Simulation summary

Within DFT-PBE, tetragonal Nb2MoRu in P4/mmm, no. 123 is found to have a formation energy from the elements of -0.23 eV per atom.

Measurements on GaRu (Pm-3m) find a formation enthalpy of -70.8 kJ/mol (give or take 0.024, by direct synthesis calorimetry). Within DFT-PBEsol, B2 GaRu in Pm-3m is found to have a formation energy from the elements of -0.31 eV per atom.

cubic AlGa3N4 in P-43m, no. 215 was studied in PET-OMat-S (machine-learned potential), where its formation energy from the elements equals -0.75 eV per atom.

Within SevenNet-l3i5 (machine-learned potential), tetragonal GaBP2 in P-4m2, no. 115 is found to have a formation energy from the elements of -0.27 eV per atom.

As measured, ZnSiO3 (phase not stated) has a formation enthalpy of -1262 kJ/mol. ilmenite-type zinc metasilicate was studied in DFT-PBEsol, where its formation energy from the elements equals -2.28 eV per atom.

Within r²SCAN+D3(BJ), trigonal MgCdHgS3 in P3m1, no. 156 (remark: doubtful: it includes the strain energy of another functional's geometry) is found to have a formation energy from the elements of -0.94 eV per atom.

Within DFT (r2SCAN), gamma-magnesium silver antimonide is found to have a formation energy from the elements of -0.27 eV per atom.

As measured, PbTiO3 (P4mm) has a formation enthalpy of -286.5 kcal/mol (distorted CaTiO3 type, 298 K). Within MACE-MPA-0 (machine-learned potential), tetragonal perovskite lead(II) titanate (remark: doubtful: it relaxed to a cell whose proportions differ from the given one's by over 8%) is found to have a formation energy from the elements of -2.48 eV per atom.

In experiments on CaSi2 (6-layer polytype, R-3m), the formation enthalpy is -113.4 kJ/mol, or -0.3918 eV/atom (powder, 298 K, Knudsen effusion mass spectrometry and microbalance). 3R-calcium disilicide in R-3m, no. 166 was studied in DFT-PBEsol, where its formation energy from the elements equals -0.42 eV per atom.

Within DFT-PBEsol, rhombohedral MgZnO2 in R-3m, no. 166 is found to have a formation energy from the elements of -2.08 eV per atom.

Within DFT (r2SCAN), tetragonal CdZnSe2 in P-4m2, no. 115 is found to have a formation energy from the elements of -0.78 eV per atom.

Within DFT-PBEsol, cubic CdCo2Ge in Fm-3m, no. 225 is found to have a formation energy from the elements of 0.16 eV per atom.